DFT results

Na3NiO4 (space group Pmn21) by r2SCAN+U → formation energy from the elements -1.12 eV/atom
ordered In0.75Al0.25P (space group Pm) by HSE06 → theoretical minimum vertical gap between the valence and conduction bands 1.95 eV, mass per unit volume 4.24 g/cc, signed distance to the hull of all other phases (positive above) 18 meV per atom; vs expt.: In0.75Al0.25P (alloy, P63mc): band gap = 2.05 eV (nanostructure, 300 K, cathodoluminescence)
K2AgFeI6 (space group P21/c) by r2SCAN+rVV10 → mass per unit volume 4.84 g/cc, signed distance to the hull of all other phases (positive above) 43 meV per atom, cohesive energy 2.69 eV/atom
Ba2ZnO2Cl2 (space group I4/mmm) by r²SCAN → formation energy from the elements -2.55 eV/atom
K2PtCl6-type Rb2PbCl6 by HSE06 → average volume per atom 31.7 Å3/atom; vs expt.: volume = 29.43 Å³/atom (diffraction)
PrSiB3 (space group P4/mbm) by PBE (remark: 4f moments left out) → net spin moment 0.00 Bohr magnetons per atom
Ag2Lu2MgTe5 (space group R3m) by r2SCAN+rVV10 → mass per unit volume 6.59 g/cc, signed distance to the hull of all other phases (positive above) 42 meV per atom, cohesive energy 3.95 eV/atom
AcZnGe (space group P-6m2) by r2SCAN+rVV10 → maximum on-site magnetic moment 0.10 μ_B, volume magnetization μ_0M 0.03 T, absolute DOS spin polarization at E_F 8 %